DFT results

Pb3CdSnTe5 (space group R3m), +1.6% biaxial strain in the (0001) plane by PET-OMAD-S (machine-learned potential) => V/N 32 Å³/atom
Mg2ZnSb2 (space group P3m1) by HSE06 => V/N 25 Å³/atom
Na2TiN2 (space group P-3m1) by r²SCAN+SOC => V/N 15 Å³/atom
body-centered cubic W, -1.5% [111] uniaxial strain by EAM (force field) => V/N 15 Å³/atom [expt.: unstrained W (Im-3m): volume = 15.85 Å³/atom (298 K, diffraction)]
Ba2NiPtRu2Ge4 (space group P-4m2), (001)-plane biaxial strain: +0.75% by PBEsol => V/N 20 Å³/atom
Ti3Sn2S3Se7 (space group P3m1) by r²SCAN+rVV10 => V/N 23 Å³/atom
Co4Ga3Sn (space group P4/mmm), -0.75% [100] uniaxial strain by PBEsol => V/N 12 Å³/atom
RbKSrCr2O8 (space group R3m), (0001)-plane biaxial strain: +4.5% by PBEsol => V/N 16 Å³/atom
Fe2CoPt3Ni2 (space group R3m) by EAM (force field) => V/N 13 Å³/atom
C8H9NSe (space group P-1) by rVV10 => V/N 10 Å³/atom
In7PAs4Sb2 (space group R3m), (10-10)-plane biaxial strain: +4.5% by PET-OMat-S (machine-learned potential) => V/N 33 Å³/atom
Cu2CdGeTe4 (space group I-42m), (001)-plane biaxial strain: -1.2% by PET-OMAD-S (machine-learned potential) => V/N 28 Å³/atom
SnGeO4 (space group I-4) by PBEsol => V/N 19 Å³/atom
SrPt2AlGe (space group P4/nmm) by r²SCAN+SOC => V/N 20 Å³/atom
InYZn (space group P-62m) by PBEsol => V/N 21 Å³/atom
Cs2HfBr5I (space group I4mm), (110)-plane biaxial strain: +1% by PBEsol => V/N 37 Å³/atom
HfCuGa2 (space group Cmcm) by PET-MAD-S 1.6 (machine-learned potential) => V/N 16 Å³/atom
SrCa3SiGe (space group Pmc2_1) by r²SCAN => V/N 29 Å³/atom
Sc2Rh4ZnSn (space group R-3m) by HSE06 => V/N 15 Å³/atom
GeF4 (space group C2/c), (010)-plane biaxial strain: +3% by PET-OMAD-S+D3(BJ) (machine-learned potential) => V/N 16 Å³/atom [expt.: unstrained GeF4 (I-43m): volume = 16.50 Å³/atom (diffraction)]
BaCa5O6 (space group C2/m), (001)-plane biaxial strain: -1.5% by HSE06 => V/N 15 Å³/atom
Cu2CdCl4 (space group I-42m) by HSE06 => V/N 25 Å³/atom
VMo4Sn (space group Cmmm), at 3 GPa by PET-OMat-S (machine-learned potential) => V/N 16 Å³/atom
Ba3SiS4O (space group R3m), under 2 GPa by PBEsol => V/N 26 Å³/atom
CaGe2 (space group P42/mnm) by PBEsol => V/N 31 Å³/atom
Nb6GaSn (space group Pm-3) by SevenNet-0 (machine-learned potential) => V/N 18 Å³/atom
ScBi2Se4 (space group R-3m) by r²SCAN+rVV10 => V/N 26 Å³/atom
ZnAs2F12 (space group P-1), under 6 GPa by r²SCAN+D3(BJ) => V/N 10 Å³/atom
FeCu3 (space group I4/mmm) by PBEsol => V/N 11 Å³/atom
Co3PtNi2 (space group I4_1/amd), (001)-plane biaxial strain: +1.2% by EAM (force field) => V/N 11 Å³/atom
Hf5Al4 (space group P6_3/mcm) by r²SCAN+D3(BJ)-ATM => V/N 19 Å³/atom
Ni5GaP (space group P4/mmm), (100)-plane biaxial strain: -1% by PBEsol => V/N 11 Å³/atom